DFT results

Formula, Method, Atomic volume [Å3/atom], lab value
D019 MoCo3, r2SCAN, 12, volume 11.69 Å³/atom (diffraction)